[PBEsol+U] TaVO5 (P21/m), (001) surface, 12.4 Å film: calculated smallest direct gap = 0.818 eV
[HSE03] PbCdSSe (R3m), (11-20) surface plane, film thickness 8.2 Å: calculated smallest direct gap = 2.146 eV
[HSE06@PBE] ordered InSe0.5S0.5 (Cm), 2D slab, 2 monolayers: calculated smallest direct gap = 2.537 eV
[HSE06@PBE] 2H-tin disulfide (P-3m1): calculated smallest direct gap = 2.589 eV; vs measured: smallest direct gap = 2.88 eV (CdI2 type, single crystal, forbidden direct transitions, optical absorption)
[r²SCAN+D4] As2Se3 (C2/m), sheet, 4 layers: calculated smallest direct gap = 0.868 eV; vs measured: bulk As2Se3 (phase not stated): smallest direct gap = 2.2 eV (single crystal, optical absorption and photoconduction)
[WC] ordered Cd0.5Zn0.5S (P3m1): calculated smallest direct gap = 1.471 eV
[optB88-vdW] β-V2O5 (P21/m): calculated smallest direct gap = 1.730 eV; vs measured: V2O5 (Pmmn): smallest direct gap = 2.3 eV (powder, diffuse reflectance)
[HSE06@PBE] ordered Ge0.5Si0.5O2 (P-42_1m), (100) surface plane, film thickness 6.5 Å: calculated smallest direct gap = 4.842 eV